HSE06 hybrid DFT run on Sr2ScBiO6 [P2_1/c], Y incorporated on the Sr sublattice, sublattice concentration 1/8 finished: theoretical widest gap near the Fermi level = 2.603 eV, theoretical gap between filled and empty levels = 0.000 eV
GW (G0W0@r²SCAN) run on indium orthovanadate-I, Nb incorporated on the In sublattice (site 2 of 2), sublattice concentration 1/4 finished: theoretical widest gap near the Fermi level = 2.840 eV, theoretical gap between filled and empty levels = 1.134 eV
HSE12 run on Hf2ZrS4Se2, neutral Se vacancy (next to 1 Hf and 2 Zr) in a sheet, 27 atoms per supercell finished: theoretical widest gap near the Fermi level = 1.547 eV, largest spin moment on one atom = 0.442 μB
GW (G0W0@r²SCAN) run on BeCu2Cl4 [I-42m], neutral Cu interstitial, 35-atom cell (remark: doubtful) finished: theoretical widest gap near the Fermi level = 1.600 eV
r²SCAN+D3(BJ) run on Sn3O4 [P21/c], Li substituting for Sn (3-fold site), 16.7% Li finished: theoretical widest gap near the Fermi level = 1.824 eV, theoretical gap between filled and empty levels = 0.000 eV; vs measured: Sn3O4 (P21/c): band gap 2.46 eV (powder, nanostructure, UV-vis diffuse reflectance)
PBE0 run on BaSi4O9 [P-6c2] finished: theoretical widest gap near the Fermi level = 6.949 eV, theoretical gap between filled and empty levels = 6.949 eV
HSE06 hybrid DFT run on ordered Mg0.125Zn0.875O [C2] finished: theoretical widest gap near the Fermi level = 2.708 eV, theoretical gap between filled and empty levels = 2.708 eV
r2SCAN meta-GGA run on ordered Sb2S1.5Te1.5 [P1] finished: theoretical widest gap near the Fermi level = 1.442 eV, theoretical gap between filled and empty levels = 1.442 eV
PBE0 run on LaYCu2O2Te2 [P4mm], neutral antisite Cu on the Y sublattice, 32 atoms per supercell (remark: doubtful: the moment doesn't fit the electron count, so bands are partly filled on this k-mesh) finished: theoretical widest gap near the Fermi level = 1.981 eV, theoretical gap between filled and empty levels = 0.000 eV, net spin moment of the cell = 1 μB, largest spin moment on one atom = 0.100 μB
BEEF-vdW run on ordered PbSe0.25Te0.75 [C2/m], neutral Se vacancy, 48 atoms per supercell finished: theoretical widest gap near the Fermi level = 0.680 eV, theoretical gap between filled and empty levels = 0.680 eV
HSE06 hybrid DFT run on NaCuClI [P3m1], neutral antisite Cl on the I sublattice, 36 atoms per supercell finished: theoretical widest gap near the Fermi level = 2.943 eV, theoretical gap between filled and empty levels = 2.943 eV
DFT (PBEsol) run on pyrite-type SiN2, Ni incorporated on the N sublattice, sublattice concentration 1/32 finished: theoretical widest gap near the Fermi level = 1.352 eV, theoretical gap between filled and empty levels = 0.513 eV
DD-r²SCANH run on Mg2Zn3S3Te2 [R3m], neutral S vacancy (site 1 of 3), 30 atoms per supercell finished: theoretical widest gap near the Fermi level = 1.767 eV, theoretical gap between filled and empty levels = 1.767 eV
HSE06 hybrid DFT run on bismuth oxytelluride [I4/mmm], Be incorporated on the Bi sublattice, sublattice concentration 1/10 finished: theoretical widest gap near the Fermi level = 0.282 eV, theoretical gap between filled and empty levels = 0.000 eV
HSE06 hybrid DFT run on CaY2Se4 [Imma], P incorporated on the Se sublattice (4-fold site), sublattice concentration 1/32 finished: theoretical widest gap near the Fermi level = 1.389 eV, theoretical gap between filled and empty levels = 1.389 eV, net spin moment of the cell = 1 μB, largest spin moment on one atom = 0.313 μB
r2SCAN meta-GGA run on Ra2AuInO4 [P4/mmm] finished: theoretical widest gap near the Fermi level = 1.798 eV, theoretical gap between filled and empty levels = 1.798 eV